Crystal  Space group  System  Functional  Result  expt.
NiAgIr3  No. 8  -  DFT-PBEsol  ρ 17.80 g/cm3; mean nearest-neighbor separation 2.614 Å; cell parameter a 8.956 Å; unit cell dimension b 2.713 Å; c lattice constant 6.610 Å; conventional unit cell angle β 120.3 degrees  -
Hf2Co6B  No. 225  -0.75% biaxial strain in the (001) plane  DFT-PBEsol  ρ 11.79 g/cm3; mean nearest-neighbor separation 2.084 Å; min. B–1NN distance 1.931 Å; first-shell B bond distance (max.) 1.945 Å; perpendicular strain ε_⊥ along the (001) normal 0.701 %  -
TaW2S4Se2  P3m1  -  rev-vdW-DF2  ρ 7.777 g/cm3; mean nearest-neighbor separation 2.480 Å; cell parameter a 3.257 Å; mean W-site bond distance (CN = 6) 2.435 Å  -
TaMoCo5Pt  No. 1  -  DFT-PBEsol  ρ 13.21 g/cm3; mean nearest-neighbor separation 2.484 Å; cell parameter a 6.608 Å; unit cell dimension b 6.612 Å; c lattice constant 6.683 Å  -
IrAu3  No. 221  -  DFT (r2SCAN)  ρ 19.53 g/cm3; mean nearest-neighbor separation 2.866 Å; cell parameter a 4.053 Å; mean Au-site bond distance (CN = 12) 2.866 Å  -
fcc cobalt  -  -  DFT-PBEsol  ρ 9.451 g/cm3; mean nearest-neighbor separation 2.447 Å; cell parameter a 3.460 Å; mean Co-site bond distance (CN = 12) 2.447 Å  density 8.8 g/cm³ (fcc, 298 K), a = 3.545 Å (α, fcc, above 422 C)
Fe4AuGeC2  No. 187  -  DFT-PBEsol  ρ 9.988 g/cm3; mean nearest-neighbor separation 2.092 Å; cell parameter a 2.868 Å; c lattice constant 12.06 Å; mean Fe-site bond distance (CN = 3) 1.913 Å  -
Al2Ga2BP5  No. 160  R3m order with 14% unlike pairs  hybrid DFT (HSE06)  ρ 3.204 g/cm3; mean nearest-neighbor separation 2.240 Å; cell parameter a 3.736 Å; c lattice constant 92.37 Å  -
NO  P21/c  -  rev-vdW-DF2  ρ 1.855 g/cm3; mean nearest-neighbor separation 1.374 Å; cell parameter a 4.423 Å; unit cell dimension b 3.684 Å; c lattice constant 7.633 Å; conventional unit cell angle β 120.2 degrees  density 1.58 g/cm³ (solid, corrected to 0 K), b = 3.96 Å (X-ray diffraction, on the paper's own axes)
FeRhCo2  P4/mmm  -  DFT (r2SCAN)  ρ 9.428 g/cm3; mean nearest-neighbor separation 2.568 Å; cell parameter a 3.632 Å; c lattice constant 3.693 Å; mean Co-site bond distance (CN = 12) 2.583 Å  -
Y5SiSe4  No. 87  -  DFT (r2SCAN)  ρ 5.395 g/cm3; mean nearest-neighbor separation 2.834 Å; cell parameter a 9.177 Å; c lattice constant 5.764 Å; mean Si-site bond distance (CN = 4) 2.783 Å  -
Fe3Se  Cmcm  -  DFT (r2SCAN)  ρ 7.249 g/cm3; mean nearest-neighbor separation 2.436 Å; cell parameter a 3.176 Å; unit cell dimension b 10.25 Å; c lattice constant 6.939 Å; average first-shell bond length around the Fe site 2.664 Å  -